DFT results

1. CdZnSe2 in P3m1: PBE0@PBE computed smallest direct gap 2.160 eV; vs observed: CdZnSe2 (alloy, F-43m): band gap = 2.1 eV (experimental value quoted from Adachi's 2009 compilation)
2. Al2SeS in R3m: MS2 computed smallest direct gap 2.829 eV
3. Hf3ZrSSe7 in Cm, nanosheet, N = 2 layers: HSE06@PBE computed smallest direct gap 1.201 eV
4. C in Fd-3m: PBE0@PBE computed smallest direct gap 7.604 eV; vs observed: smallest direct gap = 7.3 eV (diamond, Γ25'v to Γ15c)
5. Ga6TeSe5 in Cm, sheet, 1 layer: GLLB-SC computed smallest direct gap 2.876 eV
6. CdHgSTe in R3m, (11-20) surface plane, 4.4 Å slab: HSE06 computed smallest direct gap 2.371 eV
7. beta-GaSe in P63/mmc, nanosheet, N = 3 layers: HSE06+D3(BJ) computed smallest direct gap 2.143 eV; vs observed: bulk GaSe (P63/mmc): smallest direct gap = 1.97 eV (powder, diffuse reflectance)
8. B3 MgSe, (110) surface plane, 10.5 Å slab: PBEsol computed smallest direct gap 2.712 eV; vs observed: bulk MgSe (zinc blende, F-43m): band gap = 4.05 eV (300 K)
9. InAlO3 in P63/mmc, (10-10) surface plane, 8.5 Å slab: r2SCAN computed smallest direct gap 2.112 eV
10. sphalerite (ZnS), (110) surface plane, 15.1 Å slab: HSE06@PBE computed smallest direct gap 3.547 eV; vs observed: bulk ZnS (cubic, F-43m): band gap = 3.67 eV (298 K)
11. Ge5Si in Imm2: PBE0@PBE computed smallest direct gap 1.299 eV
12. α-SnSe in Pnma, nanosheet, N = 3 layers: HSE06@PBE computed smallest direct gap 1.406 eV; vs observed: bulk SnSe (orthorhombic (GeS-type, Pnma)): smallest direct gap = 1.07 eV (single crystal, 20 K, photoreflectance)